DFT results

We ran HSE03 on MnSe2 in Pa-3 (remark: not the ground state) and found that its largest spin moment on one atom is 1.151 μB. Measurements on MnSe2 (cubic, Pa-3) find an ordered moment of 5 μB (for Mn, 4.2 K).
When B2 TiCu in Pm-3m is calculated with LDA, the mean Fermi velocity is 2.410 10⁵ m/s and the largest spin moment on one atom is 0.481 μB.
When W<sub>2</sub>Mo<sub>3</sub>N<sub>5</sub> (tungsten molybdenum nitride) in P-6m2 (-1.6% (0001) biaxial strain) is calculated with PBEsol (remark: doubtful), the density of states within about 0.2 eV of the Fermi level is 0.543 states/eV per atom and the energy relative to the unstrained cell is 11.21 meV/atom.
We ran SevenNet-l3i5 (machine-learned potential) on AuBiS<sub>4</sub> (gold bismuth sulfide) in P2/m and found that its shear modulus (Hill average) is 10.33 GPa and its Young's modulus (Hill average) is 26.06 GPa.
When tetragonal BaTiO3 in P4mm (at 7.5 GPa) is calculated with MS2, the mean electron effective mass is 0.62 m_e. Measurements on BaTiO3 (P4mm) find an electron mass of 6.5 m_e (n-type).
We ran PET-MAD-S 1.6+D3(BJ) (machine-learned potential) on zinc-blende germanium carbide and found that its bulk modulus is 184 GPa.
When a nanosheet of ReSSe is calculated with PBE, the work function is 4.20 eV.
We ran LDA on fluorite-type CoSi2 in Fm-3m (+1.5% shear strain between [001] and [110]) and found that its density of states within about 0.2 eV of the Fermi level is 0.335 states/eV per atom, its mean Fermi velocity is 7.543 10⁵ m/s, its energy relative to the unstrained cell is 0.903 meV/atom and its shear stress is 1.513 GPa.
We ran GW (G0W0 from PBEsol) on LaNbO<sub>4</sub> (lanthanum niobate) in P-4m2 and found that its calculated band gap is 2.57 eV. Measurements on LaNbO4 (monoclinic fergusonite, C2/c) find a band gap of 4.35 eV (powder, UV-vis diffuse reflectance).
We ran r2SCAN on W<sub>3</sub>MoO<sub>12</sub> (tungsten molybdenum oxide) in Cm (under 10 GPa pressure) and found that its lattice constant a is 10.56 Å, its lattice constant b is 10.57 Å, its lattice constant c is 3.822 Å, its density is 6.537 g/cm³, its mean distance to the nearest neighbour is 1.780 Å and its shortest distance from O to its first shell of neighbours is 1.722 Å.
We ran PBE on hexagonal Gd2O3 in P-3m1 (+1.6% uniaxial strain along [0001]) and found that its net magnetic moment is 2.80 μB/atom.
When TiTaSiGe in Pmm2 (+0.8% (010) biaxial strain) is calculated with PBEsol, the density of states within about 0.2 eV of the Fermi level is 0.500 states/eV per atom, the energy relative to the unstrained cell is 1.170 meV/atom and the mean in-plane stress, positive in tension is 1.456 GPa.